Calculated properties

With TPSS, we obtain for MoSi2C3 [P3m1] a density of states within about 0.2 eV of the Fermi level of 0.261 states/eV per atom.
Calculations on LuIn3 [Pm-3m] ((001) in-plane biaxial strain of -3.6%) with rev-vdW-DF2 yield a density of states within about 0.2 eV of the Fermi level of 0.438 states/eV per atom, an energy relative to the unstrained cell of 23.55 meV/atom and a mean in-plane stress, positive in tension of -4.461 GPa.
Calculations on IrCo3 [Pm-3m] with r²SCAN yield a density of states within about 0.2 eV of the Fermi level of 0.789 states/eV per atom, a mean Fermi velocity of 4.348 10⁵ m/s, a spin polarisation near the Fermi level of -56.58 % and a largest spin moment on one atom of 2.090 μB.
With PBEsol, we obtain for CoPd [Pm] (shear strain of +4.5% between the [001] and [010] directions) a density of states within about 0.2 eV of the Fermi level of 1.032 states/eV per atom, a spin polarisation near the Fermi level of -70.82 %, a largest spin moment on one atom of 1.916 μB, an energy relative to the unstrained cell of 5.353 meV/atom and a shear stress of 2.986 GPa. In experiments on unstrained Co0.5Pd0.5 (alloy, Fm-3m), the ordered moment is 1.97 μB (for Co, magnetic diffuse neutron scattering).
With LDA (VWN), we obtain for fluorite-type CoSi2 [Fm-3m] (+1.5% biaxial strain in the (001) plane) a density of states within about 0.2 eV of the Fermi level of 0.357 states/eV per atom and a mean Fermi velocity of 7.224 10⁵ m/s.
With r²SCAN, we obtain for C15 HfV2 [Fd-3m] a density of states within about 0.2 eV of the Fermi level of 2.411 states/eV per atom.
Calculations on Ni4GeSi3 [Pm] (+3.38% shear strain between [001] and [100]) with optB88-vdW yield a density of states within about 0.2 eV of the Fermi level of 0.308 states/eV per atom, an energy relative to the unstrained cell of 5.383 meV/atom and a shear stress of 3.990 GPa.
Calculations on Zr4Al3 [P6/mmm] (+1.2% biaxial strain in the (0001) plane) with PBE yield a density of states within about 0.2 eV of the Fermi level of 0.504 states/eV per atom, an energy relative to the unstrained cell of 3.672 meV/atom and a mean in-plane stress, positive in tension of 2.654 GPa.
With r²SCAN, we obtain for Sc5N4P [R-3m] ((11-20) in-plane biaxial strain of +4.5%) a density of states within about 0.2 eV of the Fermi level of 0.156 states/eV per atom.
With PBEsol, we obtain for Fe4PtNi3 [I4/mmm] (on the lattice of Fe4CoNi3) a density of states within about 0.2 eV of the Fermi level of 0.698 states/eV per atom, a spin polarisation near the Fermi level of -10.97 % and a largest spin moment on one atom of 2.464 μB.
With RPBE, we obtain for SiGe [P6_3/mmc] a density of states within about 0.2 eV of the Fermi level of 0.363 states/eV per atom.
Calculations on Pt3SSe5 [P3m1] (+3% biaxial strain in the (0001) plane, other dimensions held) with PBE+D3(BJ) yield a density of states within about 0.2 eV of the Fermi level of 0.231 states/eV per atom, an energy relative to the unstrained cell of 25.12 meV/atom and a mean in-plane stress, positive in tension of 6.781 GPa.
With PBE, we obtain for ScTi3N4 [Pm-3m] (on the lattice of ScIn3N4) a density of states within about 0.2 eV of the Fermi level of 0.563 states/eV per atom.
Calculations on a nanosheet of HfZrTiSe6 (-2.4% in-plane biaxial strain) with PBE yield a density of states within about 0.2 eV of the Fermi level of 0.184 states/eV per atom, an energy relative to the unstrained cell of 12.25 meV/atom and a mean in-plane stress, positive in tension of -1.922 N/m.
Calculations on NbMoCSi [R3m] with PBEsol yield a density of states within about 0.2 eV of the Fermi level of 0.857 states/eV per atom and a mean Fermi velocity of 3.624 10⁵ m/s.
Calculations on Ni3Al4 [C2/m] with LDA yield a density of states within about 0.2 eV of the Fermi level of 0.477 states/eV per atom.